Computed values

formula	symmetry	case	method	remark	highest-frequency Γ mode without LO–TO splitting [cm⁻¹]	experiment
ordered AuMg0.5Zn0.5	#123	on the lattice of Au2AgZn	MACE-MPA-0 (machine-learned potential)	without LO-TO splitting	220	-
Ga4As3Bi	#215	-	GFN1-xTB (tight binding)	without LO-TO splitting	212	-
Zn7S5Te2	#160	-	r²SCAN	without LO-TO splitting	335	-
BaCaHgSb2	#36	-	r²SCAN	without LO-TO splitting	212	-
Cd3ZnS3Te	Pm	-0.5% biaxial strain in the (010) plane	HSE06	without LO-TO splitting	297	-
ordered RuCuZn1.5Cd0.5	#69	+2% biaxial strain in the (001) plane	HSE06	without LO-TO splitting	271	-
ZrIn2Ga	#139	at 0.5 GPa	r²SCAN	without LO-TO splitting	192	-
KScS2	P-3m1	-	r²SCAN	without LO-TO splitting	345	-
YScN2	Pmmn	+1.5% biaxial strain in the (001) plane	PET-OMat-S+D3(BJ) (machine-learned potential)	without LO-TO splitting	571	-
SeOF2	#11	at 1 GPa	HSE06+D3	without LO-TO splitting	1050	-
ordered PbS0.5Se0.5	#12	-2% biaxial strain in the (001) plane	PET-OMAD-S (machine-learned potential)	without LO-TO splitting	202	-
HfW2Si2C5	#160	-	PBEsol	without LO-TO splitting	831	-
Ga5AlAs4Sb2	Pmm2	-	HSE06	without LO-TO splitting	352	-
Ga3Al2N5	R3m	-	r²SCAN	without LO-TO splitting	831	-
ordered Mg0.5Cd0.5Se	#123	-	rev-vdW-DF2	without LO-TO splitting	175	-
V2O5	#2	-2% uniaxial strain along [100]	PET-OMat-S+D3(BJ) (machine-learned potential)	without LO-TO splitting	966	unstrained V2O5 (layered V2O5 (PDF 41-1426), Pmmn): highest zone-centre phonon 996 cm⁻¹ (powder, operando Raman spectroscopy)
MgAg2GeTe4	#121	-	HSE06	without LO-TO splitting	252	-
LaRhAs	I41md	-1.5% biaxial strain in the (001) plane	r²SCAN	without LO-TO splitting	241	-
TaNb2S2Se4	P3m1	on the lattice of TaPt2S2Se4	r²SCAN+rVV10	without LO-TO splitting	356	-
Cu2GaAlO4	P-3m1	at 8 GPa	PBEsol	without LO-TO splitting	815	-
RbNa2AgO2	Pnnm	on the lattice of RbNa2AuO2	MACE-MPA-0 (machine-learned potential)	without LO-TO splitting	527	-
B3N2P	#119	-	PBEsol	without LO-TO splitting	1035	-
NbPtGa	#216	-	PET-OMAD-S (machine-learned potential)	without LO-TO splitting	212	-
HgNi	#221	-2.25% biaxial strain in the (001) plane	vdW-DF2	without LO-TO splitting	136	-
HfSn2O6	#162	-	LDA	without LO-TO splitting	735	-
NaLiTe	#189	-	MACE-MPA-0 (machine-learned potential)	without LO-TO splitting	313	-
ordered Mg0.4Zn0.6O	#119	at 1.5 GPa	PBEsol	without LO-TO splitting	618	-
hexagonal Sb2Te	P-3m1	+1.6% uniaxial strain along [1-100], other dimensions held	rVV10	without LO-TO splitting	160	Sb2Te (P-3m1): highest zone-centre phonon 162 cm⁻¹ (film, Raman at room temperature)
Pd2PtIn3	#164	-	SevenNet-0 (machine-learned potential)	without LO-TO splitting	138	-
ordered BaTeSe0.5S0.5	#1	+2.4% biaxial strain in the (001) plane, other dimensions held	PBEsol	without LO-TO splitting	225	-
Ru7Ir	Fmm2	-	MACE-MPA-0 (machine-learned potential)	without LO-TO splitting	217	-
Ga4SnSb2Se	#121	-	LDA	without LO-TO splitting	235	-